Computed values

We ran LDA+U on β-ErH2 (Fm-3m) (+2% biaxial strain in (110), no Poisson relaxation) and found that its net magnetization is 0.9 μ_B/atom.

We ran vdW-DF-cx on YScSb (P4/nmm) and found that its E_form is -0.9 eV/atom.

When ordered In0.25Al0.75Se (P6_3mc) (same cell size and shape as InAl3Te4) is calculated with HSE06+D3(BJ), the calculated direct gap E_g,dir is 1.274 eV.

When Y2ScNa3O6 (C2/m) is calculated with DD-r2SCANH, the calculated direct gap E_g,dir is 7.711 eV.

When ordered CdS0.25Se0.25Te0.5 (R3m) is calculated with DFT-LDA, the E_form is -0.4 eV/atom.

We ran GGA-PBEsol on 3R beta-CuCNS (+2% uniaxial deformation along [11-20]) and found that its static ε_r is 6.

We ran DD-RSH-CAM on AlS (P6_3/mmc) (external pressure of 6 GPa) and found that its calculated direct gap E_g,dir is 3.279 eV.

We ran r²SCAN on Rh2Ni3 (Immm) (-1.5% biaxial strain in (100), no Poisson relaxation) (remark: doubtful: two programs disagree under PBEsol) and found that its net magnetization is 0.9 μ_B/atom.

When LiZrPtGa (F-43m) ((001) in-plane biaxial strain of +1.5%) is calculated with LAK, the volume is 16 Å³ per atom.

We ran B1WC on ordered Ba0.5Ca0.5Mg2SbBi (Cm) and found that its calculated band gap E_g is 1.4 eV.

We ran r²SCAN on Au2AgZn (P4/mmm) and found that its E_form is -0.2 eV/atom.

When ordered K0.75Na0.25Cl (Cmmm) is calculated with HSE, the calculated direct gap E_g,dir is 6.395 eV.

We ran r²SCAN on ordered Ti0.5Zr0.5GeAs (P4mm) and found that its E_form is -0.7 eV/atom.

We ran r²SCAN on PdAg2I6 (P-31m) and found that its volumetric mass density is 6.242 g/cm3, its ⟨d_NN⟩ is 2.808 Å, its a-axis length is 7.086 Å, its lattice parameter c is 6.630 Å and its first-shell ⟨d⟩ at the I site is 2.759 Å.

Measurements on CdZn3O4 (alloy, P63mc) find a band gap of 2.46 eV (film, near-band-edge luminescence). When CdZn3O4 (P-4m2) (on the lattice of MgZn3O4) is calculated with DFT-LDA, the calculated direct gap E_g,dir is 0.288 eV.

When Zr2CrIr (Cmmm) is calculated with GGA-PBEsol (remark: doubtful: it relaxed to a cell whose proportions differ from the given one's by over 8%), the net magnetization is 0.2 μ_B/atom.

When MoZnAl2 (I-4m2) is calculated with SevenNet-0 (machine-learned potential), the compression modulus is 150 GPa.

We ran GGA-PBEsol on NaAg2BiBrCl5 (P1) and found that its electron effective mass m* is 1.14 m₀.

We ran GGA-PBEsol on ScLiS2 (R3m) and found that its E_form is -1.8 eV/atom.

We ran RS-DDH on LiSiNO (Pmmn) and found that its calculated direct gap E_g,dir is 6.449 eV.

We ran GGA-PBEsol on ordered Cd0.5Zn1.5AuAg3 (C2/m) and found that its density of states within about 0.4 eV of the Fermi energy is 0.272 states/eV per atom, its highest Γ-point phonon frequency of the simulation cell is 186.8 cm-1 and its energy of mixing ΔE_mix (reference states: AuAg2Zn and CdAg2Zn, both in space group P4/mmm) is 2.668 meV per atom.

We ran r2SCAN+D3(BJ) on ScTlTe3 (Cmc2_1) and found that its lowest zone-centre optic mode frequency (negative when imaginary) is 22.67 cm-1.

We ran HSE06+D3(BJ) on Au2Bi2O2SSe (P4mm) (remark: doubtful: it includes the strain energy of another functional's geometry) and found that its E_form is -0.6 eV/atom.

We ran GGA-PBEsol on NaCu3O2 (P2) and found that its lowest zone-centre optic mode frequency (negative when imaginary) is 35.54 cm-1.

When MgCd2HgTe4 (P3m1) is calculated with GGA-PBEsol, the compression modulus is 40 GPa.

We ran r²SCAN on SnCSi (P-3m1) (remark: without LO-TO splitting) and found that its highest Γ-point phonon frequency is 748 cm-1.

We ran GGA-PBEsol on ordered Mg0.5Zn0.5O (P-6m2) (external pressure of 3 GPa) and found that its a-axis length is 3.453 Å, its lattice parameter c is 4.252 Å, its volumetric mass density is 4.604 g/cm3, its ⟨d_NN⟩ is 1.993 Å, its d_min(O–first shell) is 1.993 Å and its maximum first-shell O–neighbour separation r_max is 2.126 Å.

When PbSn3Te2Se2 (Cmmm) is calculated with SG4 (remark: doubtful: the cell and its end members may not have kept one structure), the energy of mixing ΔE_mix (reference states: PbSn3Te4 and PbSn3Se4, both in space group Cmmm) is 41.81 meV per atom.

When Zn3Ge (Pm-3m) is calculated with r²SCAN, the E_form is 0.2 eV/atom.

When WVSi2 (P4mm) is calculated with r²SCAN, the volumetric mass density is 9.044 g/cm3, the ⟨d_NN⟩ is 2.564 Å, the a-axis length is 3.160 Å, the lattice parameter c is 5.349 Å and the ⟨d⟩ from the V site to its 14 NNs is 2.781 Å.

When Ba2SrSiO5 (I4/mcm) is calculated with r2SCAN+D3(BJ), the electron effective mass m* is 1.12 m₀.

When ordered Si0.5Ge0.5O2 (Cm) is calculated with r2SCAN+D3(BJ)-ATM, the volume is 16 Å³ per atom.